Simulation summary

According to MS2, Rb2CdI4 (space group I4/mmm, no. 139) has a hole conductivity effective mass (directional harmonic mean) of 0.572 m_0.
At the HSE06@PBE level, the (110) facet of sphalerite (ZnS) (3.9 Å thick film) shows a calculated VBM–CBM gap of 4.01 eV. Measurements on bulk ZnS (zincblende, F-43m) find a band gap of 3.66 eV (300 K).
According to PBE+D3, Cd substituting for Al (site 2 of 2) in Al5GaN6 (space group P31m) (6.67% Cd) has a maximum local spin moment of 0.141 μB.
According to PBE+D3(BJ), the (010) facet of orthorhombic CsPbBr3 (6.8 Å thick film) has a VBM depth below vacuum of 5.67 eV. Experimentally, CsPbBr3 (Pnma) has an ionisation energy of 5.8 eV (film).
At the TPSS level, the (111) facet of antifluorite Li2S (space group Fm-3m, no. 225) (6.6 Å thick film) (remark: doubtful: it includes the strain energy of another functional's geometry) shows an E_surf of 0.34 J m-2.
According to r²SCAN, the (010) facet of In2SbAs (space group Cm, no. 8) (13.4 Å thick film) has a VBM depth below vacuum of 4.90 eV.
According to GGA-PBEsol, a Mg_i⁰ center in MgCdZn2O4 (space group Pm, no. 6) (32-site supercell) has a largest host-atom relaxation distance of 1.149 angstrom.
According to GGA-PBE, a V_Hf⁰ center (site 1 of 2) in Hf2ZrTiO8 (space group Pm, no. 6) (24-site supercell, all Δμ = 0 relative to the elemental phases) has a defect formation energy of 15.88 eV.
According to GGA-PBE, La5Sb3 (space group P63/mcm) has a density of states N(E) averaged over approximately E_F ± 0.4 eV of 1.040 states/eV per atom.
At the PET-OMat-S (machine-learned potential) level, a V_Al⁰ center (next to 4 As) in GaAl3PAs3 (space group Pm, no. 6) (32-site supercell, all Δμ = 0 relative to the elemental phases) shows a defect formation energy of 3.83 eV.
At the SevenNet-0 (machine-learned potential) level, a Hg_In center (site 1 of 2) in InGaAlN3 (space group P3m1, no. 156) (substitution level 1/6) shows a substitutional energy of 2.78 eV.
According to LAK, a Ga_Al center in SrAlSi (space group P-6m2, no. 187) (substitution level 1/8) has a density of states N(E) averaged over approximately E_F ± 0.4 eV of 0.346 states/eV per atom.
According to GGA-PBEsol, a Zr_Sc center in ScTe (space group P63/mmc, no. 194) (dopant: Zr, 6.25%) has a density of states N(E) averaged over approximately E_F ± 0.4 eV of 0.611 states/eV per atom.
At the GGA-PBE level, Sr4Se3S (space group Pm-3m) shows a total (electronic + ionic) dielectric constant of 12.5.
At the MACE-MPA-0 (machine-learned potential) level, the (11-20) facet of InGa4As5 (space group R3m, no. 160) (6.2 Å thick film) shows an E_surf of 0.53 J m-2.
According to PET-OMat-S (machine-learned potential), Hf2Nb4B3C2 (space group C2, no. 5) has an E_form of -0.62 eV atom⁻¹.
At the GGA-PBEsol level, the (110) surface of InGaAlP3 (space group C2221) (15.9 Å film) shows a conduction band minimum below the vacuum level of 4.43 eV.
According to GGA-PBE, a C_N center (next to 1 Ga and 3 In) in InGaN2 (space group R3m, no. 160) (substitution level 1/14) (remark: doubtful: the moment doesn't fit the electron count, so bands are partly filled on this k-mesh) has a total spin magnetic moment of the cell of 0.852 μB and a maximum local spin moment of 0.212 μB.
At the SevenNet-0 (machine-learned potential) level, Ga5AsSb4 (space group Imm2) (remark: without LO-TO splitting) shows a highest phonon wavenumber at q = 0 (without LO–TO splitting) of 192 cm-1.
According to PBE+D3(BJ), BiSbSTe2 (space group R3m) has a lowest zone-center optical phonon frequency (negative if imaginary) of 42.98 cm-1.
According to HSE, the (10-10) surface of Pb6S5Se (space group P-3m1) (3.6 Å film) has a VBM depth below vacuum of 4.90 eV.
At the GGA-PBE level, SiGe3O8 (space group C2, no. 5) shows an avg. distance from Si to its 4 NNs of 1.636 angstrom and an avg. distance from Ge to its 4 NNs of 1.763 angstrom.
At the GGA-PBE level, scheelite-type YVO4 shows an a-axis lattice constant of 5.064 angstrom, a length of lattice vector c of 11.31 angstrom, a density of 4.668 g/cm^3, an average distance from each atom to its closest neighbor of 1.842 angstrom and a minimum distance between any two atoms of 1.736 angstrom. When it is measured, a = 5.04, c = 11.24 Å (powder, X-ray diffraction). When YVO4 (I41/amd) is measured, the density is 4.22 g/cm³ (298 K).
At the GGA-PBEsol level, Ba3HfZr2O9 (space group P2/m, no. 10) shows an a-axis lattice constant of 5.910 angstrom, a b-axis length of 4.178 angstrom and a length of lattice vector c of 9.344 angstrom.
According to GGA-PBE, an Al_Sn center in vacancy-ordered double perovskite Rb2SnCl6 (substitution level 1/4) has a total spin magnetic moment of the cell of 0.938 μB and a maximum local spin moment of 0.061 μB.
According to PBE+D3(BJ), AlGa3Se4 (space group P3m1, no. 156) has an a-axis lattice constant of 3.765 angstrom, a length of lattice vector c of 16.14 angstrom, a density of 4.625 g/cm^3, an average distance from each atom to its closest neighbor of 2.468 angstrom and an avg. distance from Al to its 4 NNs of 2.468 angstrom.
At the PET-MAD-S 1.6+D3(BJ) (machine-learned potential) level, Ga6Te4SeS (space group Cm, no. 8) shows an E_form of -0.52 eV atom⁻¹.
At the LDA level, ScInN2 (space group I41/amd) shows a hole conductivity effective mass (directional harmonic mean) of 0.502 m_0.
At the GGA-PBE level, the (11-20) facet of InAlSb2 (space group R3m, no. 160) (9.0 Å thick film) shows a VBM depth below vacuum of 4.72 eV.
At the RPBE level, the (11-20) facet of Pb2SnSe3 (space group P-3m1, no. 164) (4.3 Å thick film) shows a VBM depth below vacuum of 4.46 eV.
At the SevenNet-l3i5 (machine-learned potential) level, zinc-blende SnC (space group F-43m) shows a V/N of 16.5 Å^3/atom.
At the rVV10 level, Nb2S5 (space group Pmmn, no. 59) shows a calculated minimum direct band gap of 0.893 eV.